Within DFT-r2SCAN, 1T-tin(IV) selenide (remark: doubtful: it includes the strain energy of another functional's geometry) is found to have a formation energy of -0.42 eV per atom. Experiment gives it a formation enthalpy of -124.7 kJ/mol (298 K).
Within DFT-PBE, rhombohedral GaIn<sub>2</sub>O<sub>6</sub>Sc (No. 146) is found to have a formation energy of -2.02 eV per atom.
Within DFT-r2SCAN, orthorhombic N<sub>3</sub>Ti<sub>2</sub>Zr (No. 71) (remark: doubtful: it includes the strain energy of another functional's geometry) is found to have a formation energy of -1.92 eV per atom.
A two-dimensional crystal of monoclinic S<sub>5</sub>Se<sub>3</sub>Sn<sub>4</sub> (No. 8) (1L nanosheet) was studied in PET-OMAD-S (machine-learned potential) (remark: doubtful: it includes the strain energy of another functional's geometry), where its formation energy equals -0.39 eV per atom.
monoclinic MoPdS<sub>6</sub>Ti (No. 8) was studied in DFT-PBE (remark: doubtful: it includes the strain energy of another functional's geometry), where its formation energy equals -0.69 eV per atom.
Within PW91, monoclinic HfO2 (P21/c) (remark: doubtful: it includes the strain energy of another functional's geometry) is found to have a formation energy of -3.61 eV per atom. When HfO2 (P21/c) is measured, the formation enthalpy is -1117 kJ/mol (298 K).
Within DFT-PBE, perovskite sodium metaantimonate is found to have a formation energy of -1.56 eV per atom.
Within r2SCAN+rVV10, orthorhombic Mo<sub>2</sub>S<sub>8</sub>VW (No. 25) (remark: doubtful: it includes the strain energy of another functional's geometry) is found to have a formation energy of -1.04 eV per atom.
orthorhombic AlGeNa<sub>3</sub>Se (No. 46) was studied in PBEsol+D3(BJ) (remark: doubtful: it includes the strain energy of another functional's geometry), where its formation energy equals -0.49 eV per atom.
AgAsO2 (C2) was studied in WC (remark: doubtful: it includes the strain energy of another functional's geometry), where its formation energy equals -0.76 eV per atom.
Within PET-OMat-S (machine-learned potential), orthorhombic HfSi<sub>6</sub>Ta<sub>2</sub> (No. 21) is found to have a formation energy of -0.45 eV per atom.
Within DFT-r2SCAN, Ti2CoCuSb2 (R3m) (remark: doubtful: it includes the strain energy of another functional's geometry) is found to have a formation energy of -0.34 eV per atom.